Calculated properties

cubic sodium monosulfide; PET-MAD-S 1.6+D3(BJ) (machine-learned potential); volume 22.3 Å³ per atom; vs experiment: volume = 23.39 Å³/atom (diffraction)